Formula  Space group  Case  Method  Remark  Result  lab value
HfZrO4  Pc  +2.25% uniaxial strain along [001], other dimensions held  GGA-PBEsol  -  mean electron mass 1.55 electron masses  -
BaSr2Ru3O9  P4/mmm  -0.8% biaxial strain in the (100) plane  MACE-MPA-0 (machine-learned potential)  -  volume 12.8 Å³ per atom  -
B1 cadmium oxide  -  at 3 GPa  TPSS  without LO-TO splitting  top optical phonon 279 cm⁻¹  CdO (rocksalt, Fm-3m) at ambient pressure: highest zone-centre phonon 262 cm⁻¹ (infrared measurements)
Ta3Cr3Ga5  P6_3/mmc  -  GGA-PBE  -  net moment 0.45 μB per atom  -